Computed values

PET-OMat-S (machine-learned potential) gives rhombohedral C₂HfN₂W₃ in No. 166 (same cell size and shape as HfTi₃C₂N₂) a Voigt–Reuss–Hill shear modulus of 64.50 GPa, a Young's modulus (Voigt–Reuss–Hill average) of 182.3 GPa, a C11 of 516.9 GPa, a C12 of 288.0 GPa, a C13 of 361.0 GPa and a C33 of 340.4 GPa.
r²SCAN+SOC predicts that CaAgZnSi2 in C2 has an atomic volume of 18.4 Å³/atom.
DFT (r2SCAN) predicts that triclinic C₆H₂₂F₄N₂Sn in No. 2 has an electron band mass of 0.81 m0.
rVV10 predicts that HfVS2Se2 in P-3m1 has a net spin moment of 0.17 μB per atom.
WC gives NbMoCo6 in P-6m2 an average DOS within approximately ±0.2 eV of the Fermi level of 0.995 states/eV per atom.
SevenNet-0 (machine-learned potential) predicts that tetragonal AgBa₂GaO₄ in No. 123 has a ΔH_f of -1.95 eV/atom.
rMS-RPBEl gives orthorhombic Cs₂PbTe₂ in No. 72 (remark: doubtful: it includes the strain energy of another functional's geometry) a ΔH_f of -0.84 eV/atom.
WC predicts that trigonal Al₂Fe₇ in No. 164 has a net spin moment of 1.52 μB per atom.
mBEEF predicts that tetragonal AlPd₈ in No. 139 (at p = 3 GPa) has an atomic volume of 14.3 Å³/atom.
PET-OMat-S (machine-learned potential) predicts that rhombohedral Fe₃Mn₂Ni₃ in No. 166 has a lowest zone-center optical phonon frequency (negative if imaginary) of 64.55 cm⁻¹.
DFT (r2SCAN) predicts that tetragonal AgPt₅ in No. 123 (+1.6% (100) biaxial strain, out-of-plane dimension fixed) has a mean NN distance of 2.781 angstrom, a shortest Pt nearest-neighbour distance of 2.781 angstrom and a maximum distance from Pt to its first-shell neighbors of 2.938 angstrom.
DFT (r2SCAN) predicts that orthorhombic Ca₂Co₂Mg in No. 71 (remark: doubtful: it relaxed to a cell whose proportions differ from the given one's by over 8%; without LO-TO splitting) has a highest phonon wavenumber at q = 0 (without LO–TO splitting) of 272 cm⁻¹.
hybrid DFT (HSE06) predicts that Cu2CdSiS2Se2 in C2 has a unit-cell parameter a of 11.99 angstrom, a unit-cell edge length b of 5.605 angstrom, a unit-cell parameter c of 5.614 angstrom, a density ρ of 4.838 g/cm³, a mean NN distance of 2.277 angstrom and a cell angle beta (conventional cell) of 117.0 °.
EAM (force field) predicts that Ta3Mo4 in I4/mmm has a bulk modulus of 225 GPa.
DFT (LDA) predicts that trigonal AgAl₄Ni in No. 156 (remark: doubtful) has an average DOS within approximately ±0.2 eV of the Fermi level of 0.331 states/eV per atom.
DFT (PBEsol) predicts that monoclinic GeO₂Sr₂Te₂ in No. 12 (at p = 3 GPa) has an electron band mass of 1.15 m0.
DFT (r2SCAN) predicts that trigonal CsFeIO₆ in No. 149 (at p = 5 GPa) has a highest spin moment of any atom of 1.785 μB and a median photon energy of the optical transitions of 5.617 eV.
DFT (PBEsol) gives orthorhombic Co₅Cu in No. 65 (+2.25% (100) biaxial strain, out-of-plane dimension fixed) an average DOS within approximately ±0.2 eV of the Fermi level of 1.092 states/eV per atom, a spin polarisation in the vicinity of the Fermi level of -68.87 %, a highest spin moment of any atom of 1.737 μB, an E_strain of 15.59 meV atom⁻¹ and an average in-plane stress (tensile positive) of 9.796 GPa.
SCAN+rVV10 predicts that trigonal Al₃B₅N₅P₃ in No. 156 has an average DOS within approximately ±0.4 eV of the Fermi level of 0.283 states/eV per atom.
DFT (r2SCAN) gives orthorhombic B₂FeW in No. 62 (under uniaxial strain of +2% in the [001] direction, other dimensions fixed) a mean NN distance of 1.984 angstrom, a shortest Fe nearest-neighbour distance of 2.028 angstrom and a maximum distance from Fe to its first-shell neighbors of 2.088 angstrom.
PET-MAD-S 1.6 (machine-learned potential) gives Ba2ZnAsBi in P21/m (-3% biaxial strain in the (010) plane, other dimensions held) an E_strain of 13.77 meV atom⁻¹ and an average in-plane stress (tensile positive) of -2.140 GPa.
PET-MAD-S 1.6 (machine-learned potential) gives cubic Cl₆Fr₂GaK in No. 225 an atomic volume of 30.8 Å³/atom.
DFT (r2SCAN) predicts that antiperovskite InLa₃N (+1.5% biaxial strain parallel to (001)) has an average DOS within approximately ±0.2 eV of the Fermi level of 0.442 states/eV per atom, an E_strain of 5.182 meV atom⁻¹ and an average in-plane stress (tensile positive) of 2.110 GPa.
DFT (PBEsol) predicts that TaPtSi in Cmcm has a transverse wave speed c_T in a polycrystalline solid of 2.530 km/s and an elastic-constant Debye temperature T_D of 341.8 K. When TaPtSi (Pnma) is measured, the Debye temperature is 318 K (polycrystal, calorimetric, low-temperature specific heat).
SevenNet-0 (machine-learned potential) gives trigonal CuF₆InRb in No. 163 an atomic volume of 18.2 Å³/atom.
MACE-MPA-0 (machine-learned potential) predicts that hexagonal Co₂Cu₃Ta₃ in No. 189 has a C44 of 72.63 GPa, a ν (Hill average) of 0.333, a longitudinal acoustic velocity (polycrystalline average) of 4.490 km/s, a transverse wave speed c_T in a polycrystalline solid of 2.248 km/s and an elastic-constant Debye temperature T_D of 308.9 K.
r²SCAN+D3(BJ)-ATM predicts that triclinic C₂₈H₁₂F₄N₄O₂S₂ in No. 2 (at p = 1 GPa) (remark: doubtful) has a hole effective mass (harmonic mean over directions) of 1.295 m0.
hybrid DFT (HSE06) gives monoclinic Cd₂MgNi₂O₅ in No. 8 an atomic volume of 12.5 Å³/atom.
DD-RSH-CAM predicts that tetragonal Li₁₀O₉Zn₄ in No. 137 has a computed direct band gap of 6.164 eV.
PET-OMAD-S (machine-learned potential) predicts that NaScSe2 in P63/mmc has an atomic volume of 22.8 Å³/atom.
optB88-vdW predicts that wolframite-type indium orthovanadate in No. 13 (+2% biaxial strain parallel to (100)) has a hole effective mass (harmonic mean over directions) of 1.144 m0.
PBEsol+D3 gives monoclinic Al₂Na₂S₃Se in No. 5 a hole effective mass (harmonic mean over directions) of 0.633 m0.